Computed values

Within HISS+SOC, V3 W1 [#123] is found to have a mean atomic volume of 13.7 Å³ per atom.
Within DFT (PBEsol), As1 Ga1 Mg1 O1 [#29] is found to have an effective mass of electrons of 0.15 m₀.
Al1 Ba1 Ge2 In1 [#156] was studied in PET-OMAD-S (machine-learned potential) (remark: without LO-TO splitting), where its highest phonon wavenumber at q = 0 (without LO–TO splitting) equals 241 1/cm.
Ag4CaBi2 [R-3m] was studied in HSE06 hybrid DFT, where its mean atomic volume equals 23.7 Å³ per atom.
Sm2ZnAl [P4/mmm] (on the lattice of Sm2ZnIn) was studied in DFT (PBEsol), where its density of states N(E) averaged over approximately E_F ± 0.2 eV equals 4.312 states/eV per atom, its Fermi-surface average of v_F equals 0.681 10⁵ m/s, its degree of spin polarisation around E_F equals 84.77 % and its largest local magnetic moment (spin contribution) equals 5.692 μB.
Pb2MnO3 [Immm] was studied in r2SCAN meta-GGA (remark: not the ground state), where its mean atomic volume equals 15.5 Å³ per atom.
Sn2Pb2S2TeSe [Pm] (+1.2% uniaxial strain along [100]) was studied in r²SCAN+rVV10, where its strain energy equals 0.299 meV/atom and its applied uniaxial stress (σ > 0 for tension) equals 0.275 GPa.
Within DFT (PBEsol), chalcopyrite AGS (-0.75% [001] uniaxial strain) is found to have a theoretical minimum direct energy gap of 0.939 eV. Experiment gives unstrained AgGaS2 (I-42d) a band gap of 2.67 eV.
Within DFT (PBEsol), P3 S2 Te1 Y6 [#12] is found to have a polycrystalline longitudinal elastic wave velocity v_l of 5.676 km/s, a v_t (polycrystal) of 3.324 km/s and a Debye temperature from elastic constants of 388.5 K.
La2 Mn1 O4 [#139] was studied in DFT (PBEsol), where its mean atomic volume equals 14.0 Å³ per atom.
Ba1 Ga3 In1 [#107] was studied in r2SCAN meta-GGA, where its lowest zone-centre optic mode frequency (negative when imaginary) equals 44.19 1/cm.
hafnon (hafnium orthosilicate) was studied in r2SCAN meta-GGA, where its mean atomic volume equals 10.8 Å³ per atom. In the lab, it shows a volume of 10.73 Å³/atom (diffraction).
Rh2 Ta1 V5 [#115] was studied in MACE-MPA-0 (machine-learned potential), where its B_0 equals 203 GPa.
Ba1 N1 O1 Y1 [#123] was studied in HSE06 hybrid DFT, where its theoretical density equals 5.932 g/cm³, its average distance from each atom to its closest neighbor equals 2.556 Å, its length of lattice vector a equals 3.615 Å, its lattice parameter c equals 5.489 Å and its avg. NN distance at the Ba site (6 neighbors) equals 2.619 Å.
Within HISS, Ca3 Ge1 O1 [#74] is found to have a theoretical electronic band gap of 0.84 eV. Experimentally, it has a band gap of 0.8 eV (powder, diffuse reflectance).
Within MACE-MPA-0 (machine-learned potential), Al2 O1 Y4 [#139] is found to have a Hill shear modulus of 29.17 GPa, a Young's modulus (Voigt–Reuss–Hill average) of 75.81 GPa, a stiffness matrix element C11 of 125.3 GPa, a stiffness matrix element C12 of 52.35 GPa, a stiffness matrix element C13 of 36.25 GPa and a stiffness matrix element C33 of 83.66 GPa.
Within HSE06 hybrid DFT, 2H-silver aluminum oxide is found to have a theoretical minimum direct energy gap of 4.207 eV.
Within r2SCAN meta-GGA, Br6 Sc1 Sn1 Tl1 [#149] (-0.75% [1-100] uniaxial strain) is found to have a mean electronic dielectric constant ε_∞ of 4.139 and a n_avg (long-wavelength limit, mean over directions) of 2.034.
Within CHGNet 0.3.0 (machine-learned potential), L12 TiPd3 [Pm-3m] (-3% uniaxial strain along [111]) is found to have a strain energy of 5.919 meV/atom and an applied uniaxial stress (σ > 0 for tension) of -4.222 GPa.
Al1 Cu2 Sn3 [#42] (-2.4% [010] uniaxial strain) was studied in PBEsol+D3, where its density of states N(E) averaged over approximately E_F ± 0.2 eV equals 0.363 states/eV per atom.
Within r2SCAN meta-GGA, Li2YBiTe4 [P2/m] is found to have a lowest zone-centre optic mode frequency (negative when imaginary) of 34.20 1/cm.
PtRh2 [I4/mmm] was studied in r2SCAN meta-GGA, where its phonon-limited in-plane resistivity ρ_ab at room temperature equals 7.029 μΩ cm, its e-ph resistivity at room temperature (I ∥ c) equals 7.939 μΩ cm, its electron-phonon mass enhancement parameter λ equals 0.457 and its mean free path of electrons at room temperature equals 5.627 nm.
Within DFT (PBEsol), Al3 La1 Sc2 [#123] (remark: without LO-TO splitting) is found to have a highest phonon wavenumber at q = 0 (without LO–TO splitting) of 276 1/cm.
Mo3 Ta5 [#25] was studied in r2SCAN meta-GGA, where its density of states N(E) averaged over approximately E_F ± 0.2 eV equals 0.815 states/eV per atom.